- CaLa3Rh2Si2 [P1]: SevenNet-l3i5 (machine-learned potential) ΔH_f -0.75 eV/atom
- VNb2S3Se3 [P3m1]: r²SCAN+SOC DOS within ~0.2 eV of E_F 0.592 states/eV per atom, largest single-site spin moment (m_max) 1.332 Bohr magnetons, largest magnitude of the atomic orbital moment μ_L 0.022 Bohr magnetons
- 1T-PdSe2: r²SCAN-L reflectivity at 589 nm 68.95 %, refractive index at 589 nm 2.711, optical constant k at λ = 589 nm 4.599, refractive index at 193 nm 1.679, optical constant k at λ = 193 nm 0.772
- Ti2WFe3 [No. 123]: DFT (PBEsol) (remark: without LO-TO splitting) highest Γ-point phonon frequency 343 cm⁻¹
- Bi2GeO5 [Cmc21], -3% biaxial strain in the (001) plane: DFT (r2SCAN) cell volume per atom 14.0 A^3/atom; vs experiment: unstrained Bi2GeO5 (Cmc21): volume = 14.46 Å³/atom (diffraction)
- Zr5NiZn4 [No. 123], +0.8% biaxial strain in the (001) plane: DFT (r2SCAN) out-of-plane strain ε_⊥ for the (001) orientation -1.032 %
- Mg4NiRhPt2Sb4 [No. 23]: LDA (VWN) DOS within ~0.4 eV of E_F 0.510 states/eV per atom
- NbW4Mo5 [P4/mmm]: MACE-MPA-0 (machine-learned potential) Voigt–Reuss–Hill shear modulus 128.9 GPa, polycrystalline Young's modulus (Hill) 341.6 GPa, c11 559.5 GPa, c12 206.4 GPa, c13 210.5 GPa, c33 561.0 GPa
- VCo5Al2 [No. 166]: MACE-MPA-0 (machine-learned potential) cell volume per atom 11.6 A^3/atom
- Cu3ZnAl2 [No. 123]: PET-MAD-S 1.6 (machine-learned potential) lowest optical phonon frequency at Γ (imaginary shown as negative) 117.4 cm⁻¹
- Cd2Sn2STe3 [No. 47]: PET-OMAD-S (machine-learned potential) (remark: without LO-TO splitting) highest Γ-point phonon frequency 160 cm⁻¹
- CrB-type VB [Cmcm], -1.5% uniaxial strain along [100]: DFT (r2SCAN) maximum distance from B to its first-shell neighbors 1.792 Å, strain averaged over the two transverse directions 0.294 %
- PbNb6S16 [Amm2]: hybrid DFT (HSE06) DOS within ~0.4 eV of E_F 0.178 states/eV per atom
- Ag2HgSnSe4 [No. 31]: SOGGA ΔH_f -0.18 eV/atom
- kesterite Cu2ZnSiS4 [No. 82]: DFT (r2SCAN) Voigt–Reuss–Hill shear modulus 38.20 GPa, polycrystalline Young's modulus (Hill) 99.88 GPa, c11 118.4 GPa, c12 67.89 GPa, c13 71.54 GPa
- AlGa5N5As [P3m1]: DFT (LDA) DOS within ~0.4 eV of E_F 0.102 states/eV per atom
- SnNS3 [No. 148], -1.2% uniaxial strain along [11-20]: vdW-DF-cx DOS within ~0.2 eV of E_F 0.241 states/eV per atom
- Cu2HgSnS4 [I-42m], -3% uniaxial strain along [100]: DFT (r2SCAN) total energy per atom referenced to zero strain 2.522 meV per atom, σ (uniaxial, tension positive) -1.175 GPa
- HfTi2Fe3Ir3Ga3 [No. 44]: BEEF-vdW DOS within ~0.4 eV of E_F 0.341 states/eV per atom
- Pb2CdBr6 [P-31m]: GLLB-SC orientationally averaged effective hole mass (harmonic average) 0.875 m₀
- Na2BeGeSb2 [No. 156]: SCAN (remark: doubtful) electron effective mass 0.07 m₀
- B2 IrAl: OFR2 (remark: doubtful: the average over energy may be far from the value at the Fermi level itself, and can even change the other way) DOS within ~0.2 eV of E_F 0.304 states/eV per atom
- C6H3I2NO3 [No. 2]: TASK orientationally averaged effective hole mass (harmonic average) 1.616 m₀
- Nb3S4Se2 [No. 156], on the lattice of Re3S4Se2: DFT (LDA) DOS within ~0.2 eV of E_F 0.895 states/eV per atom